Crystal; Space group; System; observed; Theory; Calculated band gap [eV]
GeS; -; ultrathin sheet, biaxially strained in plane by -1.2%; -; LDA; 1.56
Nb2VN3; Immm, #71; at p = 3 GPa; -; PW91; 0.00
Zn3WN4; Pmn2_1, #31; -1.2% (100) biaxial strain; unstrained Zn3WN4 (Pmn21): band gap = 4.0 eV (powder, diffuse reflectance); PBEsol; 2.63
Zn2GeP2I2; C2, #5; -; -; HSE06@PBE; 1.45
CdZn4S5; I-4m2; -; CdZn4S5 (alloy, F-43m): band gap = 3.25 eV (film, 190 nm, optical absorption); PBE+D3; 1.69
Ba2ScNbO6; P4/mmm, #123; -; -; r²SCAN; 0.80
Hf2NbO6; P-3m1, #164; +3% (0001) biaxial strain; -; PBE; 0.00
GeSn3O8; Pmmm, #47; -; -; HSE06@PBE; 2.27
Pb2HfTiO6; Imm2, #44; -; -; HSE06; 3.84
In3AlSbN3; Pmm2, #25; -; -; PBEsol; 0.00
cubic SrTiO3; Pm-3m; -; band gap = 3.2 eV (298 K); GW (G0W0@PBE); 3.20
IrMoO5; Amm2, #38; +1.5% (001) biaxial strain; -; PBE; 0.00
cubic KNbO3; -; +2% (001) biaxial strain; -; PBE; 1.46
Ag2TaNbO6; R3; at 6 GPa; -; PBE0; 3.53
Ga2PSb; P-4m2, #115; -; -; r2SCAN+rVV10; 0.46
InGaPAs; P3m1, #156; -3% [0001] uniaxial strain, lateral dimensions fixed; -; HSE06@PBE; 0.87